Calculated properties

Calculations on VFeP<sub>2</sub>S<sub>6</sub> in #5 with rVV10 (remark: without LO-TO splitting) yield a highest phonon wavenumber at q = 0 (without LO–TO splitting) of 541 cm⁻¹. Calculations on WMoO<sub>6</sub> in #25 with AM05 yield a computed bandgap energy of 0.19 eV. With r²SCAN, we obtain for Au<sub>2</sub>CuSn<sub>3</sub> in #167 a volume per atom of 21.6 Å^3/atom. Calculations on AgCuAl in P3m1 with r²SCAN yield a volume per atom of 14.8 Å^3/atom. With HSE06, we obtain for zinc metagermanate (ZnGeO<sub>3</sub>) in #15 (+3.6% uniaxial deformation along [001]) a computed lowest direct band-gap energy E<sub>dir</sub> of 3.984 eV. Calculations on Fe<sub>9</sub>Ir<sub>3</sub>B<sub>4</sub> in #6 with PBE yield a cell parameter a of 4.454 Å, a unit-cell edge length b of 6.941 Å, a c lattice constant of 5.440 Å and a cell angle beta (conventional cell) of 90.00 deg. With PBE+U, we obtain for BaFeV<sub>3</sub>O<sub>10</sub> in #2 a magnetic moment per atom of 0.00 μB/atom. Calculations on CaBaO2 in P-6m2 with MACE-MPA-0 (machine-learned potential) yield a formation enthalpy of -2.67 eV per atom. Calculations on SiO2 in P6322 with PBEsol+D3(BJ) (remark: without LO-TO splitting) yield a highest phonon wavenumber at q = 0 (without LO–TO splitting) of 1261 cm⁻¹. Experimentally, SiO2 (rutile (stishovite), P42/mnm) has a highest zone-centre phonon of 967 cm⁻¹ (Raman scattering). Calculations on SnSiO<sub>4</sub> in #4 (under 1.5 GPa pressure) with PBE yield a cell parameter a of 5.266 Å, a unit-cell edge length b of 4.287 Å, a c lattice constant of 7.766 Å, a crystallographic density D<sub>x</sub> of 3.994 g/cm^3, an average nearest-neighbour interatomic distance of 1.751 Å and a minimum distance from Si to its nearest neighbors of 1.627 Å. With PBE+D3(BJ), we obtain for t-tellurium (biaxially strained by -1% in the (10-10) plane) a strain energy of 1.619 meV per atom and a ⟨σ<sub>∥</sub>⟩ (tension positive) of -0.717 GPa. Calculations on AgGaSeTe in #8 with PET-MAD-S 1.6 (machine-learned potential) (remark: doubtful: it includes the strain energy of another functional's geometry) yield a formation enthalpy of -0.11 eV per atom. With LDA, we obtain for MnTe in P63/mmc (-1% uniaxial strain along [11-20]) (remark: not the ground state) a DOS near E<sub>F</sub> (about ±0.2 eV) of 1.271 states/eV per atom, an average band velocity magnitude at E<sub>F</sub> of 2.711 10⁵ m/s, a spin polarization ratio near the Fermi energy of -48.27 % and a largest on-site spin moment of 3.144 μB. In experiments on MnTe (P63/mmc), the ordered moment is 4.62 μB (for Mn, at 2 K, by neutron diffraction, on a single crystal). With LDA, we obtain for Hf<sub>4</sub>AlN<sub>3</sub> in #194 a volume per atom of 13.1 Å^3/atom. With MACE-MPA-0 (machine-learned potential), we obtain for MoAg in #166 (in the MoCu lattice) a Voigt–Reuss–Hill shear modulus of 73.31 GPa, a Young's modulus (Voigt–Reuss–Hill average) of 208.4 GPa, an elastic constant C<sub>11</sub> of 569.0 GPa, an elastic constant C<sub>12</sub> of 414.0 GPa, an elastic constant C<sub>13</sub> of 319.2 GPa and an elastic constant C<sub>33</sub> of 734.0 GPa. Calculations on CdHgZnS<sub>3</sub> in #156 (biaxially strained by +1% in the (0001) plane) with PBE+D3(BJ) yield a strain energy of 1.344 meV per atom and a ⟨σ<sub>∥</sub>⟩ (tension positive) of 0.970 GPa.